When La₁₀Ge₃Sb₃ in P-62m is calculated with DFT (r2SCAN) (remark: metallic, and in good metals electrons carry most of the heat), the bulk over shear modulus is 1.84, the longitudinal sound speed is 3.74 km/s, the transverse sound speed is 2.10 km/s, the mean sound speed is 2.34 km/s, the Debye temperature is 219 K and the minimum lattice thermal conductivity is 0.44 W/(m K).

We ran DFT (r2SCAN) on Sc₂MgIn₂ in P4/mbm (remark: metallic, and in good metals electrons carry most of the heat) and found that its bulk over shear modulus is 1.80, its longitudinal sound speed is 4.78 km/s, its transverse sound speed is 2.70 km/s, its mean sound speed is 3.01 km/s, its Debye temperature is 312 K and its minimum lattice thermal conductivity is 0.69 W/(m K).

We ran DFT (r2SCAN) on Ca₄Ir₇As₆ in Im-3m (remark: metallic, and in good metals electrons carry most of the heat) and found that its bulk over shear modulus is 1.89, its longitudinal sound speed is 4.71 km/s, its transverse sound speed is 2.62 km/s, its mean sound speed is 2.92 km/s, its Debye temperature is 337 K and its minimum lattice thermal conductivity is 0.83 W/(m K).

When ScPdAu in I4mm is calculated with DFT (r2SCAN) (remark: metallic, and in good metals electrons carry most of the heat), the bulk over shear modulus is 3.06, the longitudinal sound speed is 4.16 km/s, the transverse sound speed is 1.98 km/s, the mean sound speed is 2.23 km/s, the Debye temperature is 256 K and the minimum lattice thermal conductivity is 0.67 W/(m K).

When Al₂CS in I-42d is calculated with DFT (r2SCAN), the bulk over shear modulus is 1.62, the longitudinal sound speed is 9.08 km/s, the transverse sound speed is 5.28 km/s, the mean sound speed is 5.86 km/s, the Debye temperature is 704 K and the minimum lattice thermal conductivity is 1.8 W/(m K).

We ran DFT (r2SCAN) on HfNiIrGa in I-4m2 (remark: metallic, and in good metals electrons carry most of the heat) and found that its bulk over shear modulus is 3.96, its longitudinal sound speed is 4.38 km/s, its transverse sound speed is 1.90 km/s, its mean sound speed is 2.15 km/s, its Debye temperature is 261 K and its minimum lattice thermal conductivity is 0.76 W/(m K).

We ran r2SCAN+U on SrCrF6 in R-3 and found that its bulk over shear modulus is 1.56, its longitudinal sound speed is 2.63 km/s, its transverse sound speed is 1.55 km/s, its mean sound speed is 1.71 km/s, its Debye temperature is 207 K and its minimum lattice thermal conductivity is 0.53 W/(m K).

We ran DFT (r2SCAN) on FeAs2 in Pnnm and found that its bulk over shear modulus is 1.19, its longitudinal sound speed is 6.49 km/s, its transverse sound speed is 4.09 km/s, its mean sound speed is 4.50 km/s, its Debye temperature is 543 K and its minimum lattice thermal conductivity is 1.3 W/(m K). Experimentally, it has a Debye temperature of 510 K (single crystal, calorimetric, specific heat).

We ran r2SCAN+rVV10 on NiGeSe₃ in C2/m and found that its bulk over shear modulus is 1.80, its longitudinal sound speed is 3.04 km/s, its transverse sound speed is 1.72 km/s, its mean sound speed is 1.91 km/s, its Debye temperature is 199 K and its minimum lattice thermal conductivity is 0.44 W/(m K).

When Zr5In3S in P63/mcm is calculated with DFT (r2SCAN) (remark: metallic, and in good metals electrons carry most of the heat), the bulk over shear modulus is 1.59, the longitudinal sound speed is 5.35 km/s, the transverse sound speed is 3.13 km/s, the mean sound speed is 3.47 km/s, the Debye temperature is 372 K and the minimum lattice thermal conductivity is 0.84 W/(m K).

When FeCu5 in C2/m is calculated with DFT (r2SCAN) (remark: metallic, and in good metals electrons carry most of the heat), the bulk over shear modulus is 2.78, the longitudinal sound speed is 5.15 km/s, the transverse sound speed is 2.54 km/s, the mean sound speed is 2.85 km/s, the Debye temperature is 375 K and the minimum lattice thermal conductivity is 1.1 W/(m K).

When ErAgGe in P-62m is calculated with DFT (r2SCAN) (remark: metallic, and in good metals electrons carry most of the heat), the bulk over shear modulus is 1.62, the longitudinal sound speed is 4.26 km/s, the transverse sound speed is 2.48 km/s, the mean sound speed is 2.75 km/s, the Debye temperature is 301 K and the minimum lattice thermal conductivity is 0.69 W/(m K).